Computed values

optPBE-vdW predicts that RuNiCu5Al (Pmm2) has a near-Fermi-level density of states (DOS, window half-width ≈ 0.2 eV) of 0.794 states/eV per atom.

PBEsol+U predicts that cubic AgPt4Ba (F-43m, No. 216) has an average volume per atom of 18.7 Å^3/atom.

hybrid DFT (HSE06) predicts that rhombohedral Co3AsO8 (R-3m, No. 166) (P = 20 GPa) has a largest atomic spin magnetic moment of 0.530 μB.

r²SCAN+D3(BJ) predicts that MoAu2 (Immm) has an enthalpy of formation of 0.36 eV/atom.

BEEF-vdW gives tetragonal HfBa2O4 (I4/mmm, No. 139) a calculated VBM–CBM gap of 3.63 eV.

DFT (r2SCAN) predicts that tetragonal GeMg4O5 (I4/mmm, No. 139) (remark: doubtful) has an optical reflectance for 589 nm light of 15.74 %.

PET-OMat-S (machine-learned potential) gives tetragonal MnNb3 (P4/nmm, No. 129) (remark: not the ground state) a shear modulus (VRH average) of 10.59 GPa, a Hill-averaged Young's modulus of 31.12 GPa, an elastic stiffness c11 of 209.2 GPa, an elastic stiffness c12 of 135.0 GPa, an elastic stiffness c13 of 143.9 GPa and an elastic stiffness c33 of 256.0 GPa.

MACE-MPA-0 (machine-learned potential) gives tetragonal CoFe2Cr (I-4m2, No. 119) an enthalpy of formation of 0.07 eV/atom.

MS-B86bl predicts that rhombohedral CoO2 (R-3m, No. 166) has a magnetization M of 0.33 μB/atom.

GW (G0W0@PBE) gives hexagonal PbMgSSe (P-6m2, No. 187) (biaxial ε∥ = +0.8%, (0001) plane) a calculated VBM–CBM gap of 1.10 eV.

BEEF-vdW gives monoclinic Al7Co2Ru2 (C2/m, No. 12) a near-Fermi-level density of states (DOS, window half-width ≈ 0.4 eV) of 0.589 states/eV per atom.

rev-vdW-DF2 gives orthorhombic TaSiC2 (Pmm2, No. 25) a near-Fermi-level density of states (DOS, window half-width ≈ 0.2 eV) of 0.342 states/eV per atom.

rVV10 gives monoclinic C20H28Cl2O4 (P21/c, No. 14) (remark: without LO-TO splitting) an ω_max(Γ) of 3134 cm⁻¹.

DFT-PBEsol predicts that Ba3PbW2O6F8 (P1) (on the lattice of Ba3CaW2O6F8) has a calculated smallest direct gap of 3.420 eV.

DFT-PBEsol predicts that tetragonal Mg2ZnTi (P4/mmm, No. 123) has a density ρ of 3.829 g/cm³, an average nearest-neighbor distance of 2.855 Å, a unit-cell edge length a of 4.038 Å, a lattice parameter c of 4.305 Å and a mean Mg-site bond distance (CN = 12) of 2.919 Å.

GFN1-xTB (tight binding) gives SnSi7C8 (R3m) (+2% biaxial strain in the (0001) plane, other dimensions held) an electron effective mass m* of 0.75 m₀.

DFT-PBEsol predicts that tetragonal CoHf2N2 (I4/mmm, No. 139) has a calculated VBM–CBM gap of 0.00 eV.

DFT-PBEsol predicts that trigonal AsSe2 (P-3m1, No. 164) (remark: doubtful) has an average band velocity magnitude at EF of 7.622 10⁵ m/s.

hybrid DFT (HSE06) predicts that monoclinic PuNaKCl6 (Cm, No. 8) (biaxial ε∥ = +1%, (001) plane) has a largest atomic spin magnetic moment of 4.246 μB.

MACE-MPA-0 (machine-learned potential) predicts that fluorite-type SnO2 (Fm-3m) (remark: doubtful: it includes the strain energy of another functional's geometry) has an enthalpy of formation of -1.61 eV/atom. When SnO2 (tetragonal, P42/mnm) is measured, the formation enthalpy is -581 kJ/mol (293 K).

MACE-MPA-0 (machine-learned potential) gives hexagonal CoHf6Se2 (P-62m, No. 189) (uniaxial [1-100] strain of +1.6%) an average volume per atom of 19.0 Å^3/atom.

HSE06+D3 predicts that triclinic C17Fe5PdO16 (P-1, No. 2) has a density ρ of 2.418 g/cm³, an average nearest-neighbor distance of 1.264 Å, a unit-cell edge length a of 9.077 Å, a cell length b of 9.358 Å, a lattice parameter c of 15.20 Å and a mean Pd-site bond distance (CN = 3) of 2.041 Å.

hybrid DFT (HSE06) predicts that tetragonal Pt4ScEu3 (P4/mmm, No. 123) has a near-Fermi-level density of states (DOS, window half-width ≈ 0.2 eV) of 0.350 states/eV per atom, a degree of spin polarisation around EF of 25.95 % and a largest atomic spin magnetic moment of 6.956 μB.

MACE-MPA-0 (machine-learned potential) predicts that orthorhombic CoMoV3Ti3 (Fmm2, No. 42) has an average volume per atom of 14.3 Å^3/atom.

hybrid DFT (HSE06) predicts that tetragonal CuPS3 (P42/mnm, No. 136) (P = 1 GPa) has a calculated VBM–CBM gap of 2.36 eV. Experiment gives CuPS3 (P42/mnm) at ambient pressure a band gap of 2.2 eV (298 K, UV-vis diffuse reflectance).

DFT-PBEsol gives tetragonal Pd5Pt2Fe3 (P4/mmm, No. 123) an average volume per atom of 13.8 Å^3/atom.

PET-OMAD-S (machine-learned potential) predicts that monoclinic SnSi6CGe6 (Cm, No. 8) has a ΘD (elastic) of 389.2 K.

DFT (LDA) gives A7 P (-3% (0001) biaxial strain, out-of-plane dimension fixed) a near-Fermi-level density of states (DOS, window half-width ≈ 0.2 eV) of 0.219 states/eV per atom and an average band velocity magnitude at EF of 7.246 10⁵ m/s.

SevenNet-0+D3(BJ) (machine-learned potential) gives Cs2Li2ZrSe4 (C222) an enthalpy of formation of -1.31 eV/atom.

PET-OMat-S (machine-learned potential) predicts that orthorhombic GaCo3 (Cmcm, No. 63) (at the lattice parameters of Co3Si) has a bulk elastic modulus of 219 GPa.

hybrid DFT (HSE06) gives trigonal Fe2ScBa3O9 (P-3m1, No. 164) a magnetization M of 0.47 μB/atom.

DFT-PBEsol predicts that tetragonal SnRh2U2 (P4/mbm, No. 127) (biaxial ε∥ = +4.5%, (001) plane) has a degree of spin polarisation around EF of 60.26 %, a largest atomic spin magnetic moment of 1.211 μB, a strain energy per atom of 35.02 meV/atom and a mean in-plane stress σ∥ (positive = tensile) of 6.335 GPa. When unstrained SnRh2U2 (P4/mbm) is measured, the ordered moment is 0.5 μB (single crystal, for U, single-crystal neutron diffraction).